Relaxed structures from a DFT study of Rh on Si's site in Si2CN4 (Aea2)

They can include metastable forms and reference structures, such as a clean host or a free molecule. Learned potentials proposed many of the starting structures, and made any amorphous part.

A periodic cell (C12N48RhSi23, charge +1), relaxed in HSE06 with forces of up to 0.36 eV/Å left:
84
Lattice="10.9346 0 0 5.4673 -6.963 -7.2743 5.4673 6.963 -7.2743" pbc="T T T"
C 21.667 -0.154 -14.314
C 16.416 0.005 -14.311
N 19.311 -1.184 -11.894
C 13.656 -0.013 -11.894
C 19.153 0.007 -11.896
N 13.443 1.168 -11.899
N 18.997 1.194 -11.853
N 13.851 -1.194 -11.847
Si 13.162 -4.176 -9.705
Si 7.729 -4.137 -9.706
Si 10.461 -2.802 -9.715
Si 15.845 -2.757 -9.722
Si 11.472 2.823 -9.692
Si 16.982 2.819 -9.713
Si 14.22 4.128 -9.69
Si 8.754 4.174 -9.691
C 10.955 0.013 -9.463
C 16.403 0.026 -9.462
N 10.807 -1.176 -9.446
N 16.085 -1.128 -9.429
N 11.1 1.201 -9.428
N 16.709 1.18 -9.441
N 17.164 -3.624 -8.997
N 8.955 -3.198 -8.971
N 11.662 -3.778 -8.95
N 14.39 -3.23 -8.937
N 7.535 3.22 -8.941
N 12.986 3.181 -8.947
N 15.729 3.723 -8.946
N 10.265 3.805 -8.948
Rh 5.875 -4.313 -7.281
Si 11.479 -4.15 -7.277
Si 8.763 -2.814 -7.308
Si 14.151 -2.79 -7.298
Si 7.718 2.795 -7.284
Si 13.128 2.816 -7.275
Si 15.884 3.984 -7.272
Si 10.42 4.16 -7.269
N 8.342 -1.207 -7.067
N 13.726 -1.192 -7.055
C 8.244 -0.012 -7.09
C 13.626 0.004 -7.067
N 8.149 1.181 -7.066
N 15.955 -5.908 -7.05
N 11.105 -5.769 -7.024
N 13.515 1.192 -7.031
N 5.353 5.637 -6.963
N 10.786 5.782 -6.997
N 7.57 -3.803 -6.525
N 12.997 -3.796 -6.522
N 10.258 -3.178 -6.526
N 15.697 -3.036 -6.496
N 6.19 3.084 -6.523
N 11.629 3.182 -6.517
N 14.372 3.746 -6.519
N 8.902 3.794 -6.53
Si 10.416 -2.81 -4.851
Si 8.752 4.146 -4.858
Si 7.686 -4.152 -4.832
Si 13.16 -4.141 -4.846
Si 4.963 -2.772 -4.788
Si 6.031 2.81 -4.831
Si 11.487 2.815 -4.84
Si 14.227 4.152 -4.849
N 10.75 -1.175 -4.601
C 10.937 0.009 -4.607
N 11.121 1.194 -4.559
N 5.347 -1.167 -4.509
C 5.488 0.022 -4.535
N 5.625 1.209 -4.497
N 6.169 -3.78 -4.1
N 11.648 -3.762 -4.103
N 3.436 -3.158 -4.093
N 8.915 -3.205 -4.087
N 7.548 3.17 -4.101
N 13.019 3.162 -4.103
N 4.822 3.815 -4.12
N 10.27 3.802 -4.107
N 2.938 -1.146 -2.172
C 8.238 -0.022 -2.193
N 8.039 1.158 -2.194
N 8.446 -1.202 -2.136
C 2.689 0.021 -2.132
N 2.41 1.192 -2.029

A periodic cell (C12N48RhSi23, charge +3, net moment 2 μB), relaxed in DD-RSH-CAM with forces of up to 0.13 eV/Å left:
84
Lattice="10.9346 0 0 5.4673 -6.963 -7.2743 5.4673 6.963 -7.2743" pbc="T T T"
C 16.371 -0.01 -14.332
N 19.009 1.228 -11.966
N 13.867 -1.225 -11.902
N 19.332 -1.135 -11.875
C 13.675 -0.053 -11.876
C 19.164 0.044 -11.937
N 13.469 1.124 -11.817
Si 7.779 -4.144 -9.801
Si 13.156 -4.169 -9.688
Si 10.452 -2.784 -9.7
Si 15.844 -2.748 -9.721
Si 11.476 2.811 -9.652
Si 16.937 2.805 -9.704
Si 14.213 4.166 -9.683
Si 8.713 4.111 -9.649
C 16.462 -0.011 -9.455
N 16.618 1.162 -9.489
N 10.745 -1.161 -9.401
N 16.314 -1.199 -9.367
C 10.94 0.016 -9.431
N 11.136 1.19 -9.408
N 17.155 -3.769 -9.077
N 8.939 -3.238 -8.961
N 11.656 -3.757 -8.935
N 14.357 -3.139 -8.94
N 7.492 3.188 -8.909
N 12.972 3.244 -8.928
N 15.719 3.742 -8.933
N 10.235 3.79 -8.939
Rh 6.261 -5.288 -7.823
Si 13.937 -2.668 -7.365
Si 11.441 -4.18 -7.28
Si 8.756 -2.848 -7.294
Si 7.687 2.732 -7.256
Si 13.147 2.909 -7.263
Si 15.907 4.017 -7.274
Si 10.391 4.147 -7.255
C 8.108 -0.105 -7.072
C 13.692 0.111 -7.051
N 7.995 1.077 -7.086
N 5.503 5.71 -7.068
C 5.92 6.777 -7.124
N 11.148 -5.806 -7.047
N 8.199 -1.302 -7.018
N 13.874 -1.078 -7.021
N 13.536 1.276 -7.026
N 10.644 5.792 -7.033
N 15.905 -4.276 -6.826
N 7.651 -3.993 -6.523
N 12.919 -3.707 -6.508
N 10.225 -3.227 -6.518
N 6.179 3.111 -6.494
N 11.647 3.241 -6.509
N 8.904 3.688 -6.506
N 14.398 3.846 -6.527
N 15.485 -3.285 -6.38
Si 11.496 2.808 -4.858
Si 14.246 4.209 -4.859
Si 7.701 -4.212 -4.77
Si 13.115 -4.117 -4.841
Si 10.389 -2.81 -4.849
Si 6.013 2.813 -4.812
Si 8.744 4.098 -4.848
N 5.341 -1.176 -4.726
N 10.71 -1.165 -4.674
C 10.942 0.003 -4.665
Si 4.953 -2.762 -4.63
C 5.477 0.015 -4.643
N 11.184 1.173 -4.604
N 5.605 1.184 -4.543
N 13.059 3.158 -4.163
N 6.172 -3.784 -4.071
N 11.628 -3.744 -4.082
N 8.901 -3.212 -4.066
N 7.525 3.156 -4.078
N 4.811 3.815 -4.096
N 10.26 3.751 -4.08
N 3.409 -3.161 -4.049
N 8.456 -1.155 -2.186
N 2.884 -1.145 -2.205
C 8.276 0.02 -2.176
C 2.591 -0.02 -2.122
N 8.123 1.204 -2.11
N 2.228 1.158 -1.963

A periodic cell (C12N48RhSi23, charge +3, net moment 4 μB), relaxed in DD-RSH-CAM with forces of up to 0.24 eV/Å left:
84
Lattice="10.9346 0 0 5.4673 -6.963 -7.2743 5.4673 6.963 -7.2743" pbc="T T T"
C 16.377 -0.007 -14.332
N 19.01 1.223 -11.96
N 13.86 -1.218 -11.91
N 19.335 -1.14 -11.879
C 13.668 -0.046 -11.901
C 19.166 0.04 -11.936
N 13.461 1.132 -11.864
Si 7.772 -4.139 -9.795
Si 13.16 -4.173 -9.693
Si 10.457 -2.787 -9.703
Si 15.849 -2.752 -9.718
Si 11.476 2.811 -9.652
Si 16.936 2.802 -9.705
Si 14.209 4.159 -9.687
Si 8.708 4.112 -9.642
C 16.466 -0.014 -9.455
N 16.624 1.157 -9.495
N 10.742 -1.162 -9.405
N 16.311 -1.2 -9.361
C 10.94 0.014 -9.434
N 11.136 1.188 -9.412
N 17.164 -3.746 -9.063
N 8.948 -3.247 -8.961
N 11.664 -3.756 -8.933
N 14.365 -3.158 -8.938
N 7.489 3.187 -8.906
N 12.969 3.242 -8.924
N 15.711 3.729 -8.935
N 10.234 3.791 -8.938
Rh 6.222 -5.289 -7.849
Si 13.961 -2.68 -7.363
Si 11.448 -4.175 -7.276
Si 8.767 -2.843 -7.297
Si 7.69 2.735 -7.254
Si 13.144 2.897 -7.261
Si 15.901 4.002 -7.277
Si 10.394 4.151 -7.255
C 8.122 -0.099 -7.073
C 13.693 0.098 -7.053
N 8.01 1.082 -7.084
N 5.482 5.698 -7.077
C 5.889 6.766 -7.145
N 11.146 -5.801 -7.048
N 8.212 -1.296 -7.022
N 13.88 -1.09 -7.023
N 13.531 1.263 -7.028
N 10.656 5.795 -7.032
N 15.969 -4.286 -6.754
N 7.622 -3.945 -6.525
N 12.933 -3.712 -6.508
N 10.237 -3.214 -6.519
N 6.182 3.111 -6.495
N 11.645 3.236 -6.51
N 8.905 3.696 -6.51
N 14.396 3.831 -6.523
N 15.497 -3.287 -6.371
Si 11.491 2.812 -4.857
Si 8.745 4.105 -4.852
Si 14.242 4.201 -4.856
Si 7.696 -4.2 -4.776
Si 13.116 -4.121 -4.838
Si 10.395 -2.806 -4.849
Si 6.018 2.817 -4.812
N 5.327 -1.169 -4.723
N 10.717 -1.162 -4.665
C 10.939 0.008 -4.657
Si 4.942 -2.756 -4.624
C 5.477 0.019 -4.639
N 11.17 1.179 -4.597
N 5.616 1.187 -4.538
N 13.053 3.156 -4.159
N 6.17 -3.773 -4.069
N 11.628 -3.746 -4.082
N 8.901 -3.204 -4.073
N 7.53 3.162 -4.08
N 4.81 3.81 -4.098
N 10.26 3.761 -4.081
N 3.403 -3.161 -4.041
N 8.461 -1.161 -2.179
N 2.883 -1.142 -2.199
C 8.275 0.013 -2.178
C 2.579 -0.019 -2.12
N 8.115 1.195 -2.121
N 2.201 1.156 -1.967

A periodic cell (C12N48RhSi23, charge +2, net moment 1 μB), relaxed in DD-RSH-CAM with forces of up to 0.15 eV/Å left:
84
Lattice="10.9346 0 0 5.4673 -6.963 -7.2743 5.4673 6.963 -7.2743" pbc="T T T"
C 16.419 -0.001 -14.332
N 13.45 1.191 -12.137
C 13.673 0.014 -12.024
N 19.314 -1.183 -11.919
N 13.88 -1.146 -11.909
C 19.148 0 -11.912
N 18.985 1.179 -11.868
Si 7.782 -4.177 -9.713
Si 13.155 -4.173 -9.692
Si 10.466 -2.792 -9.704
Si 15.817 -2.736 -9.718
Si 11.474 2.825 -9.666
Si 16.979 2.818 -9.698
Si 14.226 4.141 -9.657
Si 8.749 4.155 -9.679
C 10.949 0.015 -9.476
C 16.464 0.005 -9.456
N 11.153 1.187 -9.473
N 16.707 1.162 -9.481
N 10.742 -1.16 -9.435
N 16.222 -1.167 -9.379
N 17.166 -3.659 -8.955
N 11.668 -3.752 -8.926
N 8.95 -3.205 -8.939
N 14.398 -3.234 -8.924
N 7.524 3.222 -8.919
N 12.979 3.208 -8.921
N 15.716 3.683 -8.918
N 10.25 3.782 -8.925
Rh 5.921 -4.352 -7.271
Si 11.497 -4.164 -7.264
Si 14.169 -2.805 -7.275
Si 8.842 -2.738 -7.308
Si 7.706 2.822 -7.262
Si 13.124 2.799 -7.257
Si 15.869 3.978 -7.251
Si 10.425 4.157 -7.254
N 15.884 -5.922 -7.24
N 13.812 -1.191 -7.062
C 8.223 0.008 -7.059
C 13.637 -0.011 -7.077
N 8.077 1.179 -7.069
N 13.458 1.162 -7.055
C 16.079 6.804 -7.148
N 11.127 -5.785 -7.047
N 8.367 -1.184 -7.01
N 5.271 5.648 -7.003
N 10.764 5.787 -7.026
N 12.996 -3.783 -6.502
N 7.52 -3.646 -6.491
N 10.264 -3.206 -6.503
N 15.705 -3.099 -6.473
N 6.199 3.131 -6.493
N 11.638 3.199 -6.488
N 14.372 3.702 -6.49
N 8.916 3.773 -6.504
Si 13.166 -4.15 -4.832
Si 7.696 -4.133 -4.765
Si 4.966 -2.772 -4.778
Si 10.434 -2.811 -4.83
Si 6.022 2.815 -4.815
Si 11.475 2.81 -4.825
Si 14.22 4.149 -4.839
Si 8.741 4.155 -4.849
N 10.751 -1.17 -4.628
C 5.497 0.017 -4.564
C 10.938 0.006 -4.615
N 11.121 1.185 -4.554
N 5.334 -1.164 -4.533
N 5.66 1.194 -4.544
N 6.186 -3.758 -4.07
N 11.659 -3.758 -4.083
N 3.453 -3.182 -4.073
N 8.927 -3.208 -4.058
N 7.524 3.223 -4.073
N 13.002 3.175 -4.072
N 4.796 3.783 -4.084
N 10.255 3.797 -4.082
N 2.934 -1.145 -2.182
C 8.235 -0.015 -2.208
N 7.994 1.15 -2.225
N 8.49 -1.18 -2.145
C 2.678 0.005 -2.121
N 2.391 1.176 -1.99

A periodic cell (C12N48RhSi23, charge -2, net moment 1 μB), relaxed in DD-RSH-CAM with forces of up to 0.17 eV/Å left:
84
Lattice="10.9346 0 0 5.4673 -6.963 -7.2743 5.4673 6.963 -7.2743" pbc="T T T"
C 16.419 0.024 -14.335
N 13.381 1.236 -11.968
N 19.351 -1.184 -11.929
N 13.903 -1.093 -11.865
C 19.156 -0.008 -11.911
C 13.644 0.074 -11.934
N 18.945 1.163 -11.838
Si 7.718 -4.149 -9.701
Si 13.172 -4.138 -9.678
Si 10.439 -2.808 -9.688
Si 16.947 2.767 -9.662
Si 11.474 2.853 -9.67
Si 15.938 -2.911 -9.638
Si 8.719 4.135 -9.631
Si 14.23 4.138 -9.645
N 10.802 -1.158 -9.524
C 16.436 -0.06 -9.45
C 10.969 0.02 -9.52
N 16.629 1.123 -9.455
N 11.136 1.201 -9.481
N 16.24 -1.23 -9.409
N 17.152 -3.892 -9.087
N 11.669 -3.741 -8.915
N 8.951 -3.186 -8.93
N 14.402 -3.242 -8.907
N 7.504 3.173 -8.886
N 12.973 3.213 -8.899
N 15.717 3.696 -8.901
N 10.234 3.761 -8.884
N 15.492 -6.037 -7.428
Si 8.783 -2.774 -7.261
Si 11.492 -4.116 -7.242
Si 14.222 -2.83 -7.233
N 13.659 -1.206 -7.171
N 8.634 -1.079 -7.174
Si 7.693 2.833 -7.216
Si 13.129 2.8 -7.237
Si 15.892 4.092 -7.236
Si 10.416 4.167 -7.23
C 15.84 6.787 -7.212
Rh 5.959 -4.574 -7.111
C 13.557 -0.027 -7.12
C 8.361 0.069 -7.081
N 11.112 -5.76 -7.049
N 13.434 1.161 -7.039
N 10.79 5.805 -7.034
N 8.115 1.231 -6.948
N 5.329 5.666 -6.93
N 12.982 -3.783 -6.472
N 10.297 -3.156 -6.485
N 6.181 3.143 -6.481
N 11.634 3.215 -6.477
N 14.381 3.704 -6.501
N 8.898 3.836 -6.487
N 7.585 -3.554 -6.439
N 15.63 -3.02 -6.394
Si 7.671 -4.023 -4.855
Si 14.241 4.134 -4.854
Si 13.163 -4.151 -4.808
Si 4.907 -2.753 -4.789
Si 10.435 -2.816 -4.806
Si 6.039 2.83 -4.812
Si 11.49 2.841 -4.796
Si 8.758 4.219 -4.812
N 10.784 -1.172 -4.56
C 10.962 0.008 -4.604
N 11.138 1.185 -4.612
C 5.454 0.041 -4.488
N 5.721 1.202 -4.541
N 5.185 -1.112 -4.378
N 13.037 3.181 -4.117
N 7.529 3.265 -4.061
N 4.804 3.769 -4.076
N 10.255 3.806 -4.078
N 11.65 -3.781 -4.049
N 6.178 -3.678 -4.036
N 3.423 -3.213 -4.002
N 8.945 -3.198 -4.023
N 7.936 1.148 -2.312
C 2.806 -0.01 -2.192
C 8.203 -0.007 -2.233
N 2.729 1.174 -2.244
N 2.891 -1.2 -2.097
N 8.441 -1.177 -2.142

A periodic cell (C12N48RhSi23, charge -3, net moment 2 μB), relaxed in DD-RSH-CAM with forces of up to 0.14 eV/Å left:
84
Lattice="10.9346 0 0 5.4673 -6.963 -7.2743 5.4673 6.963 -7.2743" pbc="T T T"
C 16.384 0.051 -14.388
C 10.807 -0.282 -13.654
N 10.744 0.678 -12.977
N 19.325 -1.176 -11.936
N 13.82 -1.115 -11.939
C 19.097 -0.004 -11.944
C 13.659 0.073 -11.871
N 18.802 1.149 -11.897
N 13.523 1.245 -11.747
Si 7.671 -4.137 -9.731
Si 13.171 -4.089 -9.712
Si 15.914 -2.852 -9.698
Si 10.416 -2.789 -9.723
Si 16.94 2.819 -9.714
Si 11.483 2.873 -9.724
Si 8.725 4.134 -9.693
Si 14.237 4.176 -9.693
N 10.746 -1.13 -9.555
N 16.219 -1.166 -9.503
C 10.95 0.045 -9.55
C 16.408 0.002 -9.521
N 11.151 1.219 -9.483
N 16.594 1.186 -9.5
N 17.104 -3.837 -9.171
N 11.662 -3.714 -8.96
N 8.937 -3.2 -8.971
N 14.37 -3.15 -8.965
N 7.507 3.18 -8.936
N 12.975 3.262 -8.94
N 15.721 3.743 -8.941
N 10.236 3.777 -8.932
Rh 5.799 -4.783 -7.251
Si 11.497 -4.085 -7.286
Si 8.752 -2.853 -7.278
Si 14.222 -2.752 -7.276
Si 7.687 2.807 -7.272
Si 13.132 2.857 -7.28
Si 15.917 4.122 -7.275
Si 10.396 4.183 -7.278
N 8.48 -1.152 -7.154
N 13.561 -1.151 -7.24
C 13.509 0.03 -7.167
N 11.103 -5.736 -7.11
C 8.291 0.014 -7.118
N 13.433 1.221 -7.062
N 5.421 5.682 -7.108
N 10.732 5.835 -7.083
N 8.125 1.2 -7.044
N 7.677 -3.768 -6.481
N 13.002 -3.772 -6.534
N 10.326 -3.1 -6.538
N 15.633 -2.881 -6.477
N 6.171 3.095 -6.522
N 11.637 3.269 -6.519
N 8.885 3.814 -6.536
N 14.39 3.756 -6.542
Si 7.679 -4.078 -4.887
Si 13.153 -4.14 -4.865
Si 4.92 -2.771 -4.869
Si 10.423 -2.777 -4.854
Si 8.736 4.221 -4.868
Si 14.236 4.151 -4.887
Si 6.029 2.812 -4.843
Si 11.484 2.885 -4.837
C 10.936 0.055 -4.66
N 11.101 1.234 -4.675
N 10.765 -1.125 -4.611
C 5.448 0.027 -4.486
N 5.721 1.193 -4.526
N 5.178 -1.122 -4.381
N 13.038 3.188 -4.165
N 6.196 -3.651 -4.076
N 11.653 -3.725 -4.097
N 3.444 -3.256 -4.053
N 8.938 -3.149 -4.069
N 7.529 3.242 -4.109
N 4.808 3.793 -4.121
N 10.241 3.851 -4.143
C 2.77 -0.011 -2.27
N 2.666 1.169 -2.322
N 2.886 -1.202 -2.188
N 8.434 -1.134 -2.182
C 8.236 0.041 -2.221
N 8.024 1.215 -2.227

A periodic cell (C12N48RhSi23, charge -4, net moment 1 μB), relaxed in DD-RSH-CAM with forces of up to 0.12 eV/Å left:
84
Lattice="10.9346 0 0 5.4673 -6.963 -7.2743 5.4673 6.963 -7.2743" pbc="T T T"
C 16.402 0.051 -14.358
C 21.544 0.002 -14.118
N 20.686 0.608 -13.341
C 19.701 0.213 -12.409
N 19.579 -1.043 -12.083
N 13.889 -1.136 -11.901
C 13.651 0.037 -11.851
N 18.959 1.157 -11.903
N 13.42 1.198 -11.742
Si 7.662 -4.134 -9.716
Si 13.162 -4.104 -9.688
Si 10.395 -2.798 -9.698
Si 16.958 2.777 -9.707
Si 11.477 2.87 -9.705
Si 14.246 4.146 -9.687
Si 8.729 4.155 -9.677
Si 15.95 -2.924 -9.647
N 16.295 -1.231 -9.472
N 10.75 -1.139 -9.488
C 16.46 -0.055 -9.493
C 10.935 0.038 -9.506
N 16.599 1.139 -9.456
N 11.135 1.216 -9.469
N 17.082 -3.979 -9.073
N 11.653 -3.718 -8.94
N 8.915 -3.199 -8.929
N 14.38 -3.176 -8.947
N 7.521 3.175 -8.923
N 12.977 3.247 -8.931
N 15.733 3.728 -8.941
N 10.245 3.785 -8.912
Si 11.499 -4.078 -7.262
Si 14.215 -2.75 -7.265
N 13.593 -1.136 -7.28
Si 7.693 2.815 -7.256
Si 13.164 2.872 -7.26
Si 10.415 4.184 -7.256
Si 15.927 4.204 -7.274
Si 8.704 -2.887 -7.238
C 13.533 0.042 -7.174
N 5.452 5.772 -7.152
N 11.116 -5.736 -7.092
N 8.412 -1.177 -7.077
C 8.238 -0.005 -7.07
N 10.741 5.835 -7.056
Rh 5.377 -4.995 -7.045
N 8.082 1.186 -7.018
N 13.449 1.228 -7.04
N 7.609 -3.837 -6.481
N 12.982 -3.714 -6.517
N 10.293 -3.124 -6.516
N 15.647 -2.875 -6.474
N 6.197 3.188 -6.506
N 11.657 3.265 -6.505
N 8.914 3.791 -6.504
N 14.418 3.755 -6.541
Si 13.213 -4.204 -4.857
Si 7.657 -4.103 -4.878
Si 4.913 -2.742 -4.851
Si 14.27 4.316 -4.9
Si 10.441 -2.805 -4.833
Si 6.023 2.855 -4.838
Si 11.536 2.893 -4.818
Si 8.765 4.187 -4.831
N 11.215 1.21 -4.674
N 10.768 -1.137 -4.598
C 10.994 0.038 -4.649
N 5.738 1.208 -4.624
C 5.479 0.047 -4.522
N 5.23 -1.106 -4.368
N 11.669 -3.764 -4.09
N 6.176 -3.669 -4.067
N 8.937 -3.19 -4.067
N 7.534 3.236 -4.085
N 13.047 3.305 -4.126
N 4.805 3.778 -4.081
N 10.255 3.789 -4.098
N 3.432 -3.169 -4.046
N 2.734 1.184 -2.391
C 2.803 0.006 -2.263
N 8.448 -1.155 -2.19
C 8.228 0.018 -2.226
N 7.989 1.186 -2.24
N 2.9 -1.182 -2.116

A periodic cell (C12N48RhSi23, charge -5), relaxed in DD-RSH-CAM with forces of up to 0.14 eV/Å left:
84
Lattice="10.9346 0 0 5.4673 -6.963 -7.2743 5.4673 6.963 -7.2743" pbc="T T T"
C 16.411 0.056 -14.377
C 21.427 0.013 -14.048
N 20.6 0.55 -13.151
C 19.609 0.156 -12.32
N 19.41 -1.113 -11.998
N 13.885 -1.114 -11.9
C 13.658 0.065 -11.89
N 18.828 1.101 -11.813
N 13.444 1.229 -11.82
Si 7.67 -4.125 -9.701
Si 13.177 -4.109 -9.708
Si 15.96 -2.91 -9.65
Si 10.42 -2.801 -9.727
Si 16.962 2.79 -9.701
Si 11.495 2.871 -9.715
Si 8.748 4.147 -9.696
Si 14.258 4.142 -9.679
N 16.271 -1.206 -9.476
N 10.797 -1.143 -9.541
C 10.963 0.036 -9.547
C 16.449 -0.033 -9.482
N 11.148 1.216 -9.494
N 16.589 1.16 -9.421
N 17.097 -3.94 -9.087
N 11.673 -3.718 -8.952
N 14.382 -3.172 -8.972
N 8.948 -3.185 -8.945
N 7.531 3.194 -8.929
N 12.99 3.231 -8.927
N 15.742 3.741 -8.928
N 10.26 3.78 -8.915
Si 11.522 -4.076 -7.269
Si 8.777 -2.817 -7.26
Si 14.233 -2.81 -7.272
N 13.573 -1.186 -7.284
Si 13.161 2.833 -7.258
Si 7.707 2.855 -7.263
Si 10.432 4.187 -7.26
Si 15.913 4.205 -7.251
N 8.559 -1.095 -7.168
C 13.503 -0.009 -7.186
N 11.091 -5.728 -7.115
C 8.33 0.063 -7.11
N 13.404 1.18 -7.058
N 10.777 5.835 -7.079
Rh 16.08 -5.057 -6.971
N 8.127 1.242 -7.006
N 5.349 5.761 -7.048
N 12.999 -3.756 -6.51
N 7.666 -3.668 -6.469
N 10.351 -3.091 -6.522
N 15.665 -2.855 -6.494
N 6.21 3.189 -6.517
N 11.655 3.251 -6.502
N 14.415 3.697 -6.531
N 8.92 3.837 -6.514
Si 7.668 -4.056 -4.909
Si 4.925 -2.771 -4.875
Si 6.036 2.846 -4.855
Si 14.249 4.281 -4.895
Si 13.212 -4.258 -4.845
Si 10.457 -2.805 -4.828
Si 11.536 2.89 -4.808
Si 8.773 4.215 -4.836
N 11.171 1.216 -4.671
N 10.767 -1.135 -4.579
C 10.974 0.042 -4.638
N 5.754 1.194 -4.65
C 5.483 0.034 -4.544
N 5.222 -1.114 -4.388
N 11.681 -3.749 -4.08
N 6.203 -3.644 -4.065
N 3.452 -3.208 -4.056
N 8.96 -3.192 -4.053
N 7.547 3.241 -4.105
N 13.064 3.232 -4.131
N 4.815 3.758 -4.099
N 10.265 3.816 -4.108
C 2.818 0.006 -2.253
N 2.743 1.186 -2.341
N 7.97 1.175 -2.288
N 8.437 -1.163 -2.186
C 8.223 0.01 -2.239
N 2.923 -1.186 -2.145

A periodic cell (C12N48RhSi23, charge +1, net moment 2 μB), relaxed in DD-RSH-CAM with forces of up to 0.15 eV/Å left:
84
Lattice="10.9346 0 0 5.4673 -6.963 -7.2743 5.4673 6.963 -7.2743" pbc="T T T"
C 16.421 0.007 -14.336
N 13.419 1.189 -12.019
N 19.306 -1.195 -11.909
C 13.67 0.024 -11.945
C 19.146 -0.013 -11.913
N 18.983 1.168 -11.874
N 13.91 -1.14 -11.843
Si 7.781 -4.174 -9.694
Si 13.143 -4.168 -9.696
Si 10.45 -2.797 -9.699
Si 15.826 -2.763 -9.693
Si 11.478 2.825 -9.678
Si 16.972 2.815 -9.679
Si 8.749 4.144 -9.675
Si 14.223 4.138 -9.658
N 10.769 -1.163 -9.479
C 10.951 0.014 -9.5
N 11.133 1.19 -9.482
N 16.693 1.151 -9.463
N 16.27 -1.194 -9.368
C 16.479 -0.013 -9.44
N 11.657 -3.75 -8.923
N 17.156 -3.712 -8.924
N 8.939 -3.186 -8.93
N 14.382 -3.23 -8.928
N 7.521 3.225 -8.909
N 12.975 3.206 -8.918
N 15.712 3.693 -8.914
N 10.251 3.774 -8.919
N 15.848 -5.945 -7.538
Si 11.485 -4.148 -7.258
Si 14.175 -2.824 -7.27
Si 8.811 -2.75 -7.271
Si 13.122 2.793 -7.255
C 16.021 6.825 -7.261
Rh 5.963 -4.389 -7.19
Si 7.701 2.841 -7.246
Si 15.865 4.041 -7.245
Si 10.427 4.161 -7.249
N 13.808 -1.202 -7.064
N 8.498 -1.121 -7.084
C 13.624 -0.024 -7.08
C 8.291 0.05 -7.078
N 13.433 1.149 -7.059
N 11.109 -5.775 -7.045
N 8.094 1.221 -7.035
N 5.246 5.679 -6.966
N 10.792 5.79 -7.037
N 12.988 -3.787 -6.494
N 7.567 -3.636 -6.478
N 10.279 -3.183 -6.494
N 15.675 -3.143 -6.464
N 6.188 3.158 -6.494
N 11.634 3.195 -6.481
N 14.367 3.692 -6.486
N 8.914 3.805 -6.497
Si 13.163 -4.159 -4.827
Si 7.709 -4.105 -4.814
Si 4.955 -2.786 -4.793
Si 10.441 -2.815 -4.821
Si 6.018 2.82 -4.824
Si 11.474 2.812 -4.817
Si 14.213 4.136 -4.837
Si 8.742 4.177 -4.835
N 5.29 -1.161 -4.562
N 10.775 -1.175 -4.589
C 5.484 0.016 -4.59
C 10.951 0.002 -4.598
N 5.673 1.189 -4.57
N 11.129 1.182 -4.557
N 6.189 -3.75 -4.079
N 11.658 -3.775 -4.069
N 3.45 -3.199 -4.064
N 8.94 -3.202 -4.051
N 7.519 3.229 -4.076
N 12.993 3.176 -4.057
N 4.782 3.764 -4.078
N 10.252 3.783 -4.065
N 2.952 -1.156 -2.187
N 8.457 -1.181 -2.153
C 8.21 -0.015 -2.219
N 7.961 1.148 -2.247
C 2.705 -0.002 -2.139
N 2.437 1.169 -2.03

A periodic cell (C12N48RhSi23, charge +1), relaxed in DD-RSH-CAM with forces of up to 0.19 eV/Å left:
84
Lattice="10.9346 0 0 5.4673 -6.963 -7.2743 5.4673 6.963 -7.2743" pbc="T T T"
C 16.418 0.006 -14.336
N 13.415 1.182 -12.003
N 19.306 -1.193 -11.911
C 13.666 0.017 -11.933
C 19.144 -0.011 -11.914
N 18.98 1.169 -11.876
N 13.906 -1.147 -11.835
Si 7.776 -4.17 -9.702
Si 13.147 -4.164 -9.692
Si 10.451 -2.796 -9.701
Si 15.825 -2.746 -9.701
Si 11.476 2.827 -9.678
Si 16.968 2.825 -9.684
Si 8.752 4.147 -9.675
Si 14.221 4.141 -9.663
N 10.773 -1.163 -9.478
C 10.954 0.014 -9.496
N 11.134 1.191 -9.475
N 16.667 1.17 -9.469
N 16.246 -1.171 -9.38
C 16.454 0.007 -9.45
N 11.659 -3.75 -8.925
N 17.162 -3.678 -8.946
N 8.945 -3.198 -8.934
N 14.386 -3.227 -8.925
N 7.519 3.227 -8.912
N 12.976 3.207 -8.92
N 15.715 3.713 -8.914
N 10.252 3.777 -8.918
N 15.89 -5.954 -7.459
Si 11.484 -4.149 -7.259
Si 8.799 -2.769 -7.274
Si 14.175 -2.817 -7.269
Si 13.122 2.797 -7.257
Rh 5.954 -4.364 -7.248
Si 7.704 2.829 -7.25
Si 15.87 4.026 -7.242
Si 10.423 4.159 -7.248
C 16.064 6.809 -7.205
N 13.813 -1.195 -7.06
N 8.485 -1.137 -7.092
C 8.283 0.035 -7.086
C 13.627 -0.018 -7.076
N 13.434 1.154 -7.056
N 11.112 -5.777 -7.046
N 8.088 1.207 -7.044
N 10.784 5.79 -7.036
N 5.266 5.661 -6.926
N 12.988 -3.784 -6.498
N 7.565 -3.666 -6.483
N 10.274 -3.187 -6.496
N 15.684 -3.139 -6.472
N 6.189 3.14 -6.495
N 11.635 3.197 -6.484
N 14.371 3.692 -6.487
N 8.91 3.803 -6.495
Si 13.165 -4.156 -4.83
Si 7.699 -4.112 -4.821
Si 4.959 -2.791 -4.795
Si 10.434 -2.814 -4.825
Si 6.025 2.81 -4.822
Si 11.475 2.811 -4.821
Si 14.218 4.139 -4.838
Si 8.743 4.173 -4.831
N 5.291 -1.165 -4.559
N 10.765 -1.173 -4.597
C 5.485 0.01 -4.585
C 10.942 0.004 -4.604
N 5.673 1.183 -4.563
N 11.12 1.184 -4.561
N 6.186 -3.753 -4.076
N 11.663 -3.761 -4.072
N 3.449 -3.195 -4.066
N 8.936 -3.209 -4.054
N 7.523 3.221 -4.074
N 12.999 3.173 -4.068
N 4.789 3.762 -4.083
N 10.256 3.784 -4.07
N 2.943 -1.155 -2.193
C 8.219 -0.011 -2.213
N 7.975 1.153 -2.241
N 8.465 -1.177 -2.147
C 2.697 0 -2.143
N 2.429 1.171 -2.034
